compound, space group, case, theory, remark, result, observed
rhombohedral HgTaHS2, R3m, -, r²SCAN+rVV10, -, volume per atom 17.8 Å³ per atom, -
monoclinic Zr5AlSi2N, C2/c, -, r2SCAN meta-GGA, -, total magnetic moment per atom 0.00 Bohr magnetons per atom, -
half-Heusler TaFeSb, F-43m, temperature: 300, r2SCAN meta-GGA, -, "r2SCAN-BTE phonon thermal conductivity at 300 K, maximised over all directions 31.02 W/mK; isotope-pure κ_ph at T = 300 K, averaged over directions (BTE, r2SCAN) 31.29 W/mK; τ_4ph⁻¹/τ_tot⁻¹ for heat-carrying modes (r2SCAN-BTE, T = 300 K) 3.0 %; κ-weighted median phonon MFP (r2SCAN, BTE, 300 K) 64.7 nm; r2SCAN-BTE κ_l ∥ a at 300 K 31.02 W/mK; lattice thermal cond. κ_latt ∥ b (T = 300 K, r2SCAN, Boltzmann eq.) 31.02 W/mK", "thermal conductivity = 8.8 W/(m K) (polycrystal, 295 K, laser flash)"
Mg2RuPtIn2, P42/nnm, (100) surface, r2SCAN meta-GGA, -, work function 3.93 eV, -
hexagonal YAl3N4, P63mc, -, r2SCAN meta-GGA, -, hydrostatic piezoelectric coefficient d_h 0.1 pC/N; minimum principal strain per unit electric field along the polar axis -4.7 pC/N; largest shear component of the piezoelectric tensor d_ij 12.2 pC/N; maximum thickness-shear mode (TSM) coupling k² 11.5 %, -
Li2In3Ge3, Imm2, -, GGA-PBEsol, -, density 5.27 g/cm^3; ΔE vs. competing phases 50 meV/atom; DOS at E_F 0.27 per eV per atom, -
(110)-oriented body-centered cubic trisilver phosphate surface, -, different surface termination, r2SCAN meta-GGA, may be polar, surface energy σ 0.65 J m⁻², -
cubic Zn3WS4, P-43m, -, r2SCAN meta-GGA, -, volume per atom 19.9 Å³ per atom, -
Na4AgAlTe4, Pbca, (111) surface, r²SCAN+rVV10, -, surface energy σ 0.31 J m⁻², -
Mg3BN3, P63/mmc, -, r²SCAN+rVV10, -, modulus of rigidity (G) 40 GPa; Young's modulus (Y) 108 GPa, -
cubic ZnV4Se8, F-43m, -, r2SCAN meta-GGA, -, largest site-resolved magnetic moment 1.53 μB; volume magnetization μ_0M 0.26 T; energy by which FM order is favored over the best competing order 16 meV per magnetic atom, -
tetragonal CuZn4O5, I-4, temperature: 300, Boltzmann equation in r²SCAN+U, without scattering by spins, "mean phonon thermal conductivity κ_ph at 300 K calculated using r2SCAN with a Hubbard U correction 5.50 W/mK; lattice thermal conductivity along the least conductive direction at 300 K (BTE, r2SCAN+U) 5.38 W/mK; κ_L,max/κ_L,min at 300 K from the r²SCAN+U phonon BTE 1.08", -
tetragonal LiYBi2, P4/nmm, -, r2SCAN meta-GGA, -, volume per atom 26.4 Å³ per atom, -
Sc5O7, C2/m, -, r2SCAN meta-GGA, -, smallest principal plasma frequency ħω_p 1.33 eV; median-to-maximum ratio of the plasma frequencies along the three principal axes 0.49; fraction of incident solar radiation absorbed by a flat surface 75 %; visible light transmittance of a film 10 nm thick 93 %; −ε′/ε″ (633 nm) 0.00; reflectance R at λ = 633 nm 8 %, -
(-111)-oriented triclinic Y8CoAl7W8O48 surface, P1, non-spin-polarized, r²SCAN+rVV10, -, surface energy σ 1.73 J m⁻², -
monoclinic U2Cr2C3, C2/m, -, r2SCAN meta-GGA, -, median-to-maximum ratio of the plasma frequencies along the three principal axes 0.84; fraction of incident solar radiation absorbed by a flat surface 41 %; visible light transmittance of a film 10 nm thick 19 %; −ε′/ε″ (633 nm) 0.00; reflectance R at λ = 633 nm 56 %; reflectance contrast between polarisations at 633 nm 11 points, -
Ge7SiO16, Immm, -, HSE06 hybrid DFT, -, total magnetic moment per atom 0.00 Bohr magnetons per atom, -
rhombohedral Ba3LaSb3, R3c, -, HSE06 hybrid DFT, -, "theoretical smallest direct band-gap energy E_g,dir 1.13 eV", -
orthorhombic LaRh3O6, Cmmm, -, r2SCAN meta-GGA, -, density 7.42 g/cm^3; ΔE vs. competing phases 70 meV/atom; cohesive energy E_c 5.30 eV/atom; DOS at E_F 0.25 per eV per atom, -
cubic Ti3Te, Pm-3n, -, r²SCAN+rVV10, -, heat of formation -0.39 eV/atom, -
monoclinic ruthenium tetraphosphide, P21/c, -, r2SCAN meta-GGA, -, heat of formation -0.52 eV/atom, -
hexagonal MnOs3, P63/mmc, -, "Meep, on r²SCAN", -, WGP extinction ratio at 365 nm 42.8 dB; wire grid polarizer transmission (365 nm) 67 %, -
rhombohedral Y2MgZr, R-3m, -, "a learned potential, on a structure that the potential relaxed and DFT didn't", -, "MLIP-relaxed volume (no DFT relaxation) 27.55 Å³ per atom; formation energy from a machine-learning potential on its own relaxed structure without DFT relaxation 0.076 eV/atom; MLIP energy above competing phases (MLIP-relaxed structure, no DFT relaxation) 135 meV/atom", -
tetragonal CuGa3P2Se2, P-4m2, -, r2SCAN meta-GGA, -, compression modulus 78 GPa, -
trigonal Sc6VB8N3, P-3m1, spin-orbit: if heavy, "phonons alone in r²SCAN, at 300 K", -, resistivity due to electron-phonon scattering at 300 K 20.13 micro-ohm cm; conduction-electron mean free path at 300 K calculated with r2SCAN plus any correction for spin-orbit interaction 14.8 nm, -
tetragonal Au2InAlTe4, I-4, -, HSE06 hybrid DFT, -, "theoretical smallest direct band-gap energy E_g,dir 0.63 eV", -
tetragonal Tl2HgInO4, P4/mmm, -, r2SCAN meta-GGA, -, compression modulus 116 GPa, -
tetragonal Re4Al3, I4/mmm, -, r2SCAN meta-GGA, -, modulus of rigidity (G) 92 GPa; Young's modulus (Y) 244 GPa, -
tetragonal Sc4Pd, I4/mmm, -, r²SCAN+rVV10, -, total magnetic moment per atom 0.00 Bohr magnetons per atom, -
monoclinic TlBi2SbTe2I6, C2, -, r²SCAN+rVV10, -, density 5.89 g/cm^3; ΔE vs. competing phases 54 meV/atom; cohesive energy E_c 2.41 eV/atom, -
cubic Li4CuAl4Si3, P-43m, -, r2SCAN meta-GGA, -, heat of formation -0.14 eV/atom, -
monoclinic Hf3Ti2TaN6, Cm, -, PBEsol with the coupling to phonons, relaxed again into space group C2/m, linear specific heat coefficient 23.95 mJ/(mol K²), -